Simulation summary

- ordered Ga0.25Al0.75Sb (R3m, no. 160), +1.5% biaxial strain in the (0001) plane, other dimensions held: DFT (PBE) mean nearest-neighbor separation 2.712 angstrom, smallest first-neighbour distance of gallium 2.708 angstrom, maximum distance from Ga to its first-shell neighbors 2.729 angstrom
- L21 InMnNi2: DFT (PBEsol) density of states within about 0.2 eV of the Fermi energy 0.695 states/eV per atom, average band velocity magnitude at EF 4.609 10⁵ m/s, spin polarization P close to the Fermi level -34.12 %, maximum site-projected spin moment 3.533 μB; vs observed: ordered moment 3.7 μB (for Mn, 15 K, XMCD)
- ZnSnS2 (Pm, no. 6): rVV10 smallest first-neighbour distance of tin 2.676 angstrom, maximum distance from Sn to its first-shell neighbors 2.701 angstrom
- NiPdSi2 (Pmn21, no. 31): DFT (PBEsol) lattice parameter along the a axis 3.388 angstrom, unit-cell edge length b 5.369 angstrom, unit-cell parameter c 5.828 angstrom, ρ 6.932 g/cm3, mean nearest-neighbor separation 2.333 angstrom, smallest first-neighbour distance of silicon 2.332 angstrom
- PdPt2Fe9 (P4/mmm, no. 123): DFT-LDA magnetization M 2.02 Bohr magnetons per atom
- ordered MoS0.5Se1.5 (P-3m1, no. 164), P-3m1 order with 5% unlike pairs: r2SCAN+rVV10 energy relative to the P3m1 ordering 1.112 meV/atom
- W3MoSe8 (Pmm2): DFT (PBE) hole conductivity effective mass (directional harmonic mean) 0.832 m_e
- V3TaN4 (R-3m, no. 166), at 1.5 GPa: DFT-LDA density of states within about 0.2 eV of the Fermi energy 0.776 states/eV per atom
- scandium orthoarsenate (ScAsO4) (I-4, no. 82), on the lattice of ScPO4: revPBE+D3(BJ)-ATM (remark: doubtful) hole conductivity effective mass (directional harmonic mean) 6.606 m_e
- ordered Nb0.5Ta0.5N (P-6m2, no. 187), P-6m2 order with 25% unlike pairs: HSEsol theoretical band gap 0.00 eV
- C15 LaMg2: DFT (PBE) enthalpy of formation -0.13 eV/atom
- Al6Se5S, sheet, +0.5% biaxial strain in its plane: DFT-LDA theoretical Eg^dir 2.027 eV
- Pb4Pt (P4/nbm, no. 125), at 4.5 GPa: DFT (PBEsol) volume strain εV -6.261 %
- hafnium dioxide (HfO2) (P3121, no. 152): DFT-LDA (remark: doubtful; without LO-TO splitting) highest-frequency Γ mode without LO–TO splitting 971 cm⁻¹; vs observed: HfO2 (monoclinic, P21/c): highest zone-centre phonon 774 cm⁻¹ (highest Raman-active mode, Raman spectroscopy)
- ZnLa (Pm-3m, no. 221): vdW-DF-C09 enthalpy of formation -0.29 eV/atom; vs observed: formation enthalpy -59.99 kJ/mol (powder, 298 K, solution calorimetry in liquid tin)
- Al4NiAg3 (R3, no. 146): PET-OMat-S (machine-learned potential) bulk modulus 102 GPa